Simulation summary

## ZnAu$_{2}$SiS$_{2}$Te$_{2}$ (C2)
GGA-PBEsol results
Debye characteristic temperature from elastic data: 191.5 K

## Zn$_{6}$CdS$_{7}$ (R3m)
GGA-PBEsol results
remark: without LO-TO splitting
highest phonon wavenumber at q = 0 (without LO–TO splitting): 345 cm-1

## hexagonal FeGe
MACE-MPA-0 (machine-learned potential) results
cell volume per atom: 14.2 A^3/atom
lab value: FeGe (P213): volume 12.89 Å³/atom (diffraction)

## ordered Hg$_{0.5}$Cd$_{0.5}$Te (Pmc2$_{1}$)
r²SCAN results
calculated direct band gap: 0.333 eV

## ordered W$_{0.5}$Mo$_{0.5}$Te$_{2}$ (Cmm2)
vdW-DF results
calculated bandgap: 0.89 eV

## Zn$_{2}$Cd$_{3}$SeTe$_{4}$ (I-4m2)
PET-OMat-S+D3(BJ) (machine-learned potential) results
elastic stiffness constant C$_{44}$: 21.20 GPa
ν (Hill average): 0.343
polycrystalline longitudinal elastic wave velocity v$_{l}$: 3.389 km s⁻¹
v$_{t}$ (polycrystal): 1.656 km s⁻¹
Debye characteristic temperature from elastic data: 176.9 K

## HfAgZn (P-6m2)
DFT-LDA results
DOS near E$_{F}$ (about ±0.2 eV): 0.500 states/eV per atom
Fermi velocity averaged over the Fermi surface: 5.103 10⁵ m/s

## ordered Ti<sub>2</sub>Mo<sub>0.5</sub>W<sub>0.5</sub>Al<sub>3</sub> (C2/m)
HSE results
calculated bandgap: 0.00 eV

## CaGeBr$_{4}$ (C2/m)
r²SCAN results
calculated direct band gap: 3.057 eV

## Al$_{5}$CuTi$_{2}$ (Cmmm)
HSE results
DOS near E$_{F}$ (about ±0.2 eV): 0.258 states/eV per atom

## CuW$_{2}$Ta$_{2}$ (I4/mmm)
GGA-PBEsol results
bulk modulus: 245 GPa

## NdTeSe$_{2}$O (P4/nmm)
PBEsol+SOC results
net magnetic moment μ: 0.58 μB/atom

## PdCa$_{2}$O$_{4}$ (Cmmm)
PBEsol+DMFT results
highest long-lived on-site d-electron moment in the paramagnetic (PM) phase: 0.027 Bohr magnetons
max. d-shell μ$_{inst}$: 1.108 Bohr magnetons

## PbFeF$_{6}$ (Fm-3m)
GGA-PBEsol results
net magnetic moment μ: 0.50 μB/atom

## ZnSr$_{4}$ (Pm-3m)
GGA-PBEsol results
bulk modulus: 16 GPa

## PbCl$_{4}$ (I-42m), at p = 4.5 GPa
sX-LDA results
cell volume per atom: 23.5 A^3/atom
lab value: PbCl4 (C2/c) at ambient pressure: volume 30.40 Å³/atom (150 K, diffraction)

## WRuNi2 (Cmmm)
BLYP results
DOS near E$_{F}$ (about ±0.4 eV): 0.765 states/eV per atom

## Ga$_{2}$Ag$_{2}$La (I4/mmm)
r²SCAN results
DOS near E$_{F}$ (about ±0.2 eV): 0.498 states/eV per atom

## In$_{4}$CuNi (P4/mmm)
PET-MAD-S 1.6 (machine-learned potential) results
remark: without LO-TO splitting
highest phonon wavenumber at q = 0 (without LO–TO splitting): 181 cm-1

## AlTi$_{4}$N$_{2}$S (P-6m2), in the Ti$_{4}$AlC$_{2}$S lattice
GGA-PBEsol results
DOS near E$_{F}$ (about ±0.2 eV): 0.517 states/eV per atom

## ScNi5Al4 (P4/mmm)
r²SCAN results
formation enthalpy: -0.63 eV per atom

## Ga5Si (P-62m)
GGA-PBEsol results
DOS near E$_{F}$ (about ±0.2 eV): 0.417 states/eV per atom
Drude ħω_p (rms average over x, y and z): 12.18 eV
intraband plasma frequency ω$_{p}$ (E ∥ ab): 12.21 eV
c-axis Drude plasma frequency: 12.11 eV
bulk resistivity × MFP, directional mean: 5.183 10⁻¹⁶ Ω m²
basal-plane ρλ: 5.182 10⁻¹⁶ Ω m²

## Ba2Pb2As2O (I4/mmm)
HSE results
remark: without LO-TO splitting
highest phonon wavenumber at q = 0 (without LO–TO splitting): 199 cm-1

## AlGa$_{2}$In$_{2}$Sb$_{5}$ (R3m)
PET-OMAD-S (machine-learned potential) results
remark: without LO-TO splitting
highest phonon wavenumber at q = 0 (without LO–TO splitting): 309 cm-1

## ScMnAsO (P4/nmm)
GGA-PBEsol results
calculated bandgap: 0.00 eV

## PbSnZn$_{2}$Sb$_{4}$ (I-4), at p = 3 GPa
r²SCAN results
remark: without LO-TO splitting
highest phonon wavenumber at q = 0 (without LO–TO splitting): 221 cm-1

## In$_{3}$Co$_{2}$ (P-3m1)
WC results
remark: doubtful: it includes the strain energy of another functional's geometry
formation enthalpy: 0.02 eV per atom

## TiSi$_{2}$C$_{3}$ (I-4m2)
WC results
calculated direct band gap: 0.750 eV

## Ga$_{2}$NP (P3m1)
DFT-LDA results
cell volume per atom: 15.1 A^3/atom

## Cu3TaS2Te2 (Cmm2)
GGA-PBEsol results
static ε$_{r}$: 8.6

## Sc$_{2}$SbSe (R-3m)
AM05 results
cell volume per atom: 22.0 A^3/atom

## Nb$_{2}$Zr$_{2}$CN (P2/m), in the Zr$_{2}$Mo$_{2}$CN lattice
HSE results
DOS near E$_{F}$ (about ±0.2 eV): 0.320 states/eV per atom